DFT results

| formula | space group | system | expt. | method | remark | result |
|---|---|---|---|---|---|---|
| IrNiCu3Al5 intermetallic | No. 8 | - | - | PET-OMat-S (machine-learned potential) | - | bulk modulus 133 GPa |
| tetragonal perovskite BaS3Zr | - | - | - | N12 | - | volume 24.0 Å³ per atom |
| CoPd | Pm-3m | - | CoPd (alloy, Fm-3m): ordered moment 2 μB (for Co, neutron diffuse scattering) | SCAN | - | density of states within about 0.2 eV of the Fermi level 0.647 states/eV per atom; mean Fermi velocity 4.468 10⁵ m/s; spin polarisation near the Fermi level -74.15 %; largest spin moment on one atom 2.125 μB |
| Ti3Ru4Ni2Al3 | P3m1 | - | - | DFT-HSE06 | - | calculated band gap 0.00 eV |
| CaSnO3 | R-3 | -4.5% biaxial strain in the (0001) plane | unstrained CaSnO3 (R-3): volume 13.29 Å³/atom (diffraction) | DFT-PBEsol | - | volume 12.7 Å³ per atom |
| PtCu2Te6 | P-31m | - | - | r²SCAN-L | doubtful: it includes the strain energy of another functional's geometry | formation energy -0.12 eV per atom |
| Ga4P3N | Pm-3m | on the lattice of Ga4As3N | - | DFT-r2SCAN | doubtful | density of states within about 0.2 eV of the Fermi level 0.484 states/eV per atom |
| Cr3Au | Pm-3n | on the lattice of V3Au | - | HSE03 | doubtful | spin polarisation near the Fermi level -20.64 % |
| chromium titanium niobium nitride (CrTi2NbN4) | No. 12 | - | - | DFT-PBEsol | - | volume 9.4 Å³ per atom |
| FeNi9Zn2 intermetallic | No. 123 | - | - | GAM | - | density of states within about 0.4 eV of the Fermi level 1.016 states/eV per atom; spin polarisation near the Fermi level -56.65 %; largest spin moment on one atom 2.990 μB |
| thallium bismuth sulfide (TlBiS) | No. 12 | - | - | r²SCAN+D3(BJ) | - | formation energy -0.19 eV per atom |
| AsOF | Pnma | - | - | rev-vdW-DF2 | - | formation energy -1.67 eV per atom |
| NbNi7 | P-6m2 | - | - | DFT-PBEsol | - | bulk modulus 231 GPa |
| BaF6Si | No. 225 | - | - | RS-DDH | - | calculated band gap 12.84 eV |
| barium titanium ruthenium oxide (Ba4TiRuO8) | No. 65 | under uniaxial strain of -0.5% in the [010] direction | - | DFT-PBEsol | - | net magnetic moment 0.14 μB per atom |
| Ni5Cu3 | Cmmm | - | - | HSE12s | - | density of states within about 0.2 eV of the Fermi level 0.266 states/eV per atom; spin polarisation near the Fermi level -8.84 %; largest spin moment on one atom 1.050 μB |
| La3Sc2In2N7 | I4/mmm | - | - | PET-OMat-S (machine-learned potential) | - | formation energy -0.94 eV per atom |
| Be2CuScTe4 | Ama2 | - | - | DFT-r2SCAN | - | volume 26.6 Å³ per atom |
| Al2Se3S2 | Cm | - | - | DFT-r2SCAN | - | calculated band gap 2.02 eV |
| scandium chromium aluminum oxide (ScCr2AlO6) | No. 146 | +1.6% [0001] uniaxial strain, lateral dimensions fixed | - | DFT-PBEsol | - | mean distance to the nearest neighbour 1.945 Å; shortest distance from Sc to its first shell of neighbours 2.034 Å; longest distance from Sc to its first shell of neighbours 2.198 Å |
| barium tungsten copper oxide (Ba2WCuO6) | No. 139 | - | - | BEEF-vdW | - | density of states within about 0.2 eV of the Fermi level 0.094 states/eV per atom; spin polarisation near the Fermi level -10.92 %; largest spin moment on one atom 0.604 μB |
| Mg4SSeTe2 | No. 40 | - | - | DFT-r2SCAN | - | formation energy -1.27 eV per atom |
| VCr2CoRh4 intermetallic | No. 139 | - | - | DFT-PBEsol | doubtful | lattice constant a 5.281 Å; lattice constant c 7.197 Å; density 10.35 g/cm³; mean distance to the nearest neighbour 2.593 Å; shortest distance from Rh to its first shell of neighbours 2.593 Å; longest distance from Rh to its first shell of neighbours 2.641 Å |
| Fe7Ir3PdNi3 | P4mm | - | - | PET-OMat-S (machine-learned potential) | - | formation energy -0.03 eV per atom |
| Se2Si | No. 72 | under uniaxial strain of +0.75% in the [100] direction | - | r²SCAN+D3(BJ) | doubtful: it relaxed to a cell whose proportions differ from the given one's by over 8% | mean electron effective mass 0.67 electron masses |
| magnesium mercury zinc sulfide (Mg3HgZnS5) | No. 160 | - | - | SevenNet-l3i5 (machine-learned potential) | - | volume 23.3 Å³ per atom |
| Ruddlesden-Popper Ba4S10Zr3 | No. 139 | - | - | DFT-PBEsol | - | volume 25.6 Å³ per atom |
| GePb4Se4Te | No. 160 | - | - | PET-OMAD-S (machine-learned potential) | - | lowest optical phonon at the zone centre (negative if imaginary) 27.29 cm⁻¹ |
| GeNi6Sc4Si | No. 164 | under uniaxial strain of +1.6% in the [11-20] direction | - | DFT-r2SCAN | - | lattice constant a 4.991 Å; lattice constant c 7.716 Å; density 6.253 g/cm³; mean distance to the nearest neighbour 2.519 Å; shortest distance from Ge to its first shell of neighbours 2.450 Å; longest distance from Ge to its first shell of neighbours 2.459 Å |
| Ta2NbW8 | C2/m | - | - | MS-PBEl | doubtful: it includes the strain energy of another functional's geometry | formation energy -0.08 eV per atom |
| MnNi7 intermetallic | No. 225 | pressure: 16 GPa | - | PBEsol+DMFT | - | largest lasting moment of a d shell in the paramagnet 3.344 μB; largest instantaneous moment of a d shell 3.541 μB |
| gallium iron carbide (Ga4Fe4C) | No. 139 | - | - | MVS | - | density of states within about 0.2 eV of the Fermi level 0.727 states/eV per atom; spin polarisation near the Fermi level -58.87 %; largest spin moment on one atom 2.579 μB |